DFT results

BaCaLa2Ir (P4/mmm)
functional: DFT (PBEsol)
volume per atom: 36.9 A^3/atom

Ir2ZnSi (P4/mmm)
functional: DFT (PBEsol)
volume per atom: 13.2 A^3/atom

LaYBi2 (R-3m), +1% (10-10) biaxial strain
functional: r²SCAN+SOC
volume per atom: 34.4 A^3/atom

SrLa2Te2F4 (I4/mmm)
functional: PET-OMAD-S (machine-learned potential)
volume per atom: 20.8 A^3/atom

BeCd4Te5 (I-4)
functional: PET-OMat-S (machine-learned potential)
volume per atom: 33.0 A^3/atom

rock salt magnesium telluride, +1.5% (111) biaxial strain
functional: r2SCAN meta-GGA
volume per atom: 26.8 A^3/atom
experiment: unstrained MgTe (P63mc): volume = 32.42 Å³/atom (diffraction)

TiAl2 (Cmmm), -3% (100) biaxial strain
functional: HSE03
volume per atom: 15.1 A^3/atom
experiment: unstrained TiAl2 (Cmmm): volume = 16.09 Å³/atom (diffraction)

ordered Mo0.5W0.5O3 (P-1)
functional: HSE06 hybrid DFT
volume per atom: 13.7 A^3/atom

B2 RhAl (Pm-3m)
functional: r²SCAN+D3(BJ)
volume per atom: 13.0 A^3/atom

strontium stannate (SrSnO3) (Cmcm)
functional: N12
volume per atom: 13.1 A^3/atom
experiment: SrSnO3 (Pnma): volume = 13.07 Å³/atom (diffraction)

In2SbBi (I-42d)
functional: DFT (PBEsol)
volume per atom: 36.2 A^3/atom

Mg2GaSi (Amm2)
functional: DFT (PBEsol)
volume per atom: 19.1 A^3/atom

AgAsSe (P-3m1)
functional: r²SCAN+D3(BJ)
volume per atom: 25.3 A^3/atom

Nb3C2 (R-3c)
functional: HSE06 hybrid DFT
volume per atom: 12.8 A^3/atom

CdZnO2 (I-42d)
functional: DFT (PBEsol)
volume per atom: 13.7 A^3/atom

Nb5VAl2 (I4/mmm)
functional: r²SCAN+rVV10
volume per atom: 16.8 A^3/atom

PtSnTe3S (P3m1)
functional: r²SCAN+D3(BJ)
volume per atom: 26.2 A^3/atom

MgTaRu2 (Fm-3m)
functional: PET-OMAD-S (machine-learned potential)
volume per atom: 14.8 A^3/atom

ZnSiPSb (Cc), -0.75% (001) biaxial strain
functional: DFT (PBEsol)
volume per atom: 22.3 A^3/atom

Mg2Pt2Ga (C2/m)
functional: SG4
volume per atom: 17.1 A^3/atom

Fe2Pt (Fd-3m)
functional: EAM (force field)
volume per atom: 12.3 A^3/atom

indium vanadate (InVO4) (Cmcm)
functional: r2SCAN meta-GGA
volume per atom: 13.6 A^3/atom
experiment: volume = 13.53 Å³/atom (diffraction)

La5TiIn2N2 (I4/mmm)
functional: SevenNet-0 (machine-learned potential)
volume per atom: 24.7 A^3/atom

Ti2AlAg (P4/mmm)
functional: MACE-MPA-0 (machine-learned potential)
volume per atom: 16.5 A^3/atom

Hf2CB (P4/nmm)
functional: LAK
volume per atom: 13.4 A^3/atom

GdIr3Pt2 (P6/mmm)
functional: PBEsol+U
volume per atom: 17.3 A^3/atom

Nb2MoRu (Fm-3m)
functional: r2SCAN meta-GGA
volume per atom: 16.2 A^3/atom

wurtzite indium(III) phosphide (P6_3mc), +0.5% uniaxial strain parallel to [1-100]
functional: PBEsol+D3
volume per atom: 25.5 A^3/atom
experiment: unstrained InP (F-43m): volume = 25.41 Å³/atom (diffraction)

CuCNTe (P6_3mc)
functional: WC
volume per atom: 22.8 A^3/atom

AGS (AgGaS2) (Cc)
functional: DFT-LDA
volume per atom: 20.5 A^3/atom
experiment: AgGaS2 (I-42d): volume = 21.30 Å³/atom (diffraction)

AuGeBi (P3m1)
functional: SOGGA
volume per atom: 22.8 A^3/atom

HfNiP (P6_3/mmc)
functional: DFT (PBEsol)
volume per atom: 14.1 A^3/atom